Computed values

Calculations on Li2BaSrAs2 (P-3m1) with rSCAN (remark: doubtful: it includes the strain energy of another functional's geometry) yield a formation energy of -1.17 eV per atom.
With optB88-vdW, we obtain for Cu2In2TeS3 (C2) (remark: doubtful: it includes the strain energy of another functional's geometry) a formation energy of -0.48 eV per atom.
With PET-MAD-S 1.6 (machine-learned potential), we obtain for Zr4Nb4Al3Ga (Amm2) (remark: doubtful: the cell and its end members may not have kept one structure) an energy of mixing from ZrNbGa and ZrNbAl in the I4/mmm structure of -1.509 meV/atom.
Calculations on BaPt4Au (P-6m2) with RPA@r²SCAN yield a formation energy of -0.50 eV per atom.
Calculations on CsKLiSb (R3m) with N12-SX yield a calculated smallest direct gap of 0.594 eV.
Calculations on chalcopyrite CuBSe₂ (I4̄2d) with PBEsol yield a lattice constant a of 5.248 Å, a lattice constant c of 9.647 Å, a density of 5.807 g/cm³, a mean distance to the nearest neighbour of 2.151 Å and a mean distance from B to its 4 nearest neighbours of 2.082 Å.
With SOGGA, we obtain for CsMgBiBr6 (P312) (remark: without LO-TO splitting) a highest zone-center phonon of 245 cm⁻¹.
With HSE06, we obtain for BaPtBiO₆ (P312) (uniaxial ε_[112̄0] = +1%, ε_⊥ = 0) (remark: doubtful: the cells may differ in a second way, such as a distortion that only some of them made, so their differences needn't come from the stated change) a density of states within about 0.2 eV of the Fermi level of 0.500 states/eV per atom, an energy relative to the unstrained cell of -2.746 meV/atom and a uniaxial stress, positive in tension of 1.885 GPa.
Calculations on TaW₂Mo (Imm2) with HSEsol yield a volume of 15.9 Å³ per atom.
With LDA, we obtain for GaAl₂N₂P (I4̄m2) a volume of 13.3 Å³ per atom.
Calculations on TiGaSi (Cmcm) with HSE12 yield a volume of 14.8 Å³ per atom.
Calculations on TaTiWMo (F4̄3m) with r2SCAN (remark: without LO-TO splitting) yield a highest zone-center phonon of 264 cm⁻¹.
Calculations on Nb₃B₄ (Immm) (ε_biax = -0.8% in the (100) plane) with r2SCAN yield a volume of 10.3 Å³ per atom. Experimentally, unstrained Nb3B4 (Immm) has a volume of 10.97 Å³/atom (diffraction).
With MACE-MPA-0 (machine-learned potential), we obtain for RuCuAl2 (Cmmm) a lowest optical phonon at the zone centre (negative if imaginary) of 126.1 cm⁻¹.
With PBEsol, we obtain for MoRh2Al (I4/mmm) a volume of 14.0 Å³ per atom.
With rev-vdW-DF2, we obtain for Ru₂PtGa₄ (I4/mmm) a density of states within about 0.2 eV of the Fermi level of 0.455 states/eV per atom.
Calculations on MgZr₃As (Pm3̄m) with LDA yield a Poisson's ratio (Hill average) of 0.311, a longitudinal speed of sound in a polycrystal of 5.459 km/s, a transverse speed of sound in a polycrystal of 2.860 km/s and an elastic Debye temperature of 329.1 K.
Calculations on LaSrMg₄ (F4̄3m) with HSE06 yield a density of states within about 0.2 eV of the Fermi level of 0.535 states/eV per atom.
With HSE06, we obtain for rutile-type RuO₂ (ε_biax = -1.5% in the (110) plane) a lowest optical phonon at the zone centre (negative if imaginary) of 187.0 cm⁻¹.
Calculations on Fe₃Cu₄Ga (P4/mmm) with r2SCAN yield a formation energy of 0.08 eV per atom.
With PBEsol, we obtain for SrMgZn₂Si₂ (P3̄m1) an elastic constant C33 of 57.11 GPa, an elastic constant C44 of 35.49 GPa, a Drude plasma energy (mean over directions) of 3.147 eV, a Drude plasma energy (in the basal plane) of 3.365 eV, a Drude plasma energy (along c) of 2.658 eV and a resistivity times mean free path, ρλ (mean over directions) of 30.33 10⁻¹⁶ Ω m².
Calculations on Sc₂YAl₂N₅ (R3m) (ε_biax = +1.5% in the (0001) plane) with r2SCAN (remark: without LO-TO splitting) yield a highest zone-center phonon of 700 cm⁻¹.
Calculations on TaNbAu₁₀ (C2/m) with r2SCAN yield a mean distance from Nb to its 12 nearest neighbours of 2.910 Å and a mean distance from Ta to its 12 nearest neighbours of 2.901 Å.
With PBEsol, we obtain for Ag₂PbSnCl₆ (R3) an electron effective mass of 0.94 electron masses.
With PBEsol, we obtain for La₂CdO₂ (Fmmm) a density of states within about 0.4 eV of the Fermi level of 0.594 states/eV per atom.
Calculations on Ir₄In₄AlB (C2/m) with vdW-DF-cx yield a formation energy of -0.29 eV per atom.
With HSE06, we obtain for CuO (P42/mmc) a volume of 10.9 Å³ per atom. When CuO (C2/c) is measured, the volume is 10.11 Å³/atom (diffraction).
With r2SCAN, we obtain for Sc₂InAl₃N₆ (P3̄m1) a lowest optical phonon at the zone centre (negative if imaginary) of 97.38 cm⁻¹, a mean lattice thermal conductivity at 300 K of 12.54 W/(m K), a lattice thermal conductivity across the c axis at 300 K of 13.55 W/(m K), a lattice thermal conductivity along the c axis at 300 K of 10.54 W/(m K) and a mean lattice thermal conductivity at 300 K with a single isotope of each element of 12.55 W/(m K).
With CHGNet 0.3.0 (machine-learned potential), we obtain for Pt₂Te (P6₃/mmc) a lowest optical phonon at the zone centre (negative if imaginary) of 63.44 cm⁻¹.
With EV93, we obtain for PtSnSeS₂ (C2/m) ((010) plane strained biaxially by -2.25%, remaining dimensions unchanged) a calculated band gap of 1.38 eV.
Calculations on Mg₂SSe (R3̄m) with HISS+SOC yield a calculated band gap of 3.26 eV.
Calculations on RbNaTl₂Si₂ (P4mm) with BEEF-vdW yield a formation energy of 0.28 eV per atom.